First-principles data

When KAg2PS4 (I-42m) is measured, the optical gap is 2.92 eV (at an unstated temperature, from a Tauc plot). DFT-PBE gives KAg2PS4 (space group I-42m) a computed band gap of 1.27 eV.